{"formula": "4H-silicon carbide", "sg": "P6_3mc", "case": "initially P63mc", "xc": "PBEsol", "energy difference ΔE with respect to the R3m phase [meV per atom]": -1.02}
{"formula": "AlBSb2", "sg": "R3m", "case": "+1.5% biaxial strain in the (0001) plane", "xc": "PET-MAD-S 1.6 (machine-learned potential)", "E_strained − E_unstrained [meV per atom]": 4.222, "average in-plane stress (tensile positive) [GPa]": 1.870}
{"formula": "trigonal LaMg2Ge2", "sg": "P-3m1", "xc": "LAK", "remark": "doubtful: it includes the strain energy of another functional's geometry", "formation energy per atom [eV/atom]": -0.44}
{"formula": "monoclinic In2ScAlN4", "sg": "Cm", "case": "-1% strain applied along the [100] axis", "xc": "r2SCAN", "distance from Sc to its farthest first-shell neighbor [Å]": 2.155, "⟨ε⊥⟩ [%]": 0.305}
{"formula": "orthorhombic YIn4N5", "sg": "Immm", "xc": "MACE-MPA-0+D3(BJ) (machine-learned potential)", "formation energy per atom [eV/atom]": -0.28}
{"formula": "Ba2BiSbO6", "sg": "R-3", "case": "+1.6% biaxial strain in the (10-10) plane, other dimensions held", "xc": "PBEsol", "average nearest-neighbor distance [Å]": 2.196, "minimum first-shell distance around Bi [Å]": 2.333, "distance from Bi to its farthest first-shell neighbor [Å]": 2.349}
{"formula": "rhombohedral Ga4P2AsSb", "sg": "R3m", "xc": "PBE", "unit-cell parameter a [Å]": 4.063, "lattice constant c [Å]": 39.91, "density [g/cm^3]": 4.693, "average nearest-neighbor distance [Å]": 2.439}
{"formula": "monoclinic hafnium oxide", "sg": "P2_1/c", "case": "at 9 GPa", "xc": "WC", "effective mass of electrons [m_e]": 1.47}
{"formula": "Al8AsP3Sb4", "sg": "R3m", "case": "+2% uniaxial strain along [11-20]", "xc": "HSE06@PBE", "calculated smallest valence-to-conduction band gap at the same k-point [eV]": 0.889}
{"formula": "rhombohedral Ta2Mo2O11", "sg": "R-3m", "case": "+1.5% strain applied along the [11-20] axis", "xc": "PBE+D3(BJ)", "unit-cell parameter a [Å]": 5.675, "lattice constant c [Å]": 25.08, "density [g/cm^3]": 5.145, "average nearest-neighbor distance [Å]": 1.815, "minimum first-shell distance around Ta [Å]": 1.919, "distance from Ta to its farthest first-shell neighbor [Å]": 2.055, "measured": "unstrained Ta2Mo2O11 (R-3m): a = 5.627, c = 25.142 Å (single crystal, X-ray diffraction)"}
{"formula": "Sc2CO", "sg": "R-3m", "xc": "r2SCAN", "formation energy per atom [eV/atom]": -2.18}
{"formula": "tetragonal Al2PN", "sg": "P-4m2", "xc": "MACE-MPA-0 (machine-learned potential)", "wavenumber of the lowest-lying optical phonon at the Brillouin zone centre (negative if imaginary) [cm^-1]": 204.1}
{"formula": "2H-gallium antimonide", "case": "at 2 GPa", "xc": "GW (G0W0 from PBE)", "calculated energy gap [eV]": 0.63, "measured": "GaSb (P63mc): band gap = 0.84 eV (nanostructure, monochromated valence EELS onset)"}
{"formula": "BaH2", "sg": "Pnma", "case": "+1.2% uniaxial strain along [100]", "xc": "HSE06@PBE", "calculated energy gap [eV]": 3.73}
{"formula": "Al2Ga2SiO8", "sg": "C2/m", "xc": "PBEsol", "minimum first-shell distance around Al [Å]": 1.858, "distance from Al to its farthest first-shell neighbor [Å]": 1.992}
{"formula": "GeSiO4", "sg": "P-3m1", "xc": "r2SCAN", "volume [Å³ per atom]": 18.7}
{"formula": "A-type Y2O3", "sg": "P-3m1", "xc": "PBEsol", "bulk modulus [GPa]": 151, "measured": "Y2O3 (Ia-3): bulk modulus = 145 GPa"}
{"formula": "orthorhombic Hf2TaNbC4", "sg": "Cmmm", "xc": "PBE", "volume [Å³ per atom]": 11.8}
{"formula": "cubic cesium lead bromide", "sg": "Pm-3m", "case": "+2.4% strain applied along the [110] axis", "xc": "PBE", "volume [Å³ per atom]": 43.6, "measured": "unstrained CsPbBr3 (Pm-3m): volume = 40.45 Å³/atom (diffraction)"}
{"formula": "In4GaAs2Sb3", "sg": "R3m", "case": "+1% biaxial strain in the (001) plane", "xc": "LDA", "calculated energy gap [eV]": 0.00}
{"formula": "monoclinic InGaAlN3", "sg": "Cm", "xc": "PET-OMAD-S+D3(BJ) (machine-learned potential)", "Debye temperature ΘD from the average sound velocity [K]": 541.1}
{"formula": "rhombohedral ordered Hg0.5Zn0.5Te", "sg": "R3m", "case": "+1.2% (11-20) biaxial strain", "xc": "PBE", "remark": "without LO-TO splitting", "highest-frequency Γ mode without LO–TO splitting [cm^-1]": 156}
{"formula": "trigonal ordered Cd0.5Zn0.5O", "sg": "P3m1", "xc": "BLYP", "remark": "doubtful: the gap is so narrow that the bands may be crossed or inverted", "calculated energy gap [eV]": 0.13}
{"formula": "TiCl2", "case": "sheet, on the lattice of TiS2", "xc": "PBE", "E_vac − EF [eV]": 4.02}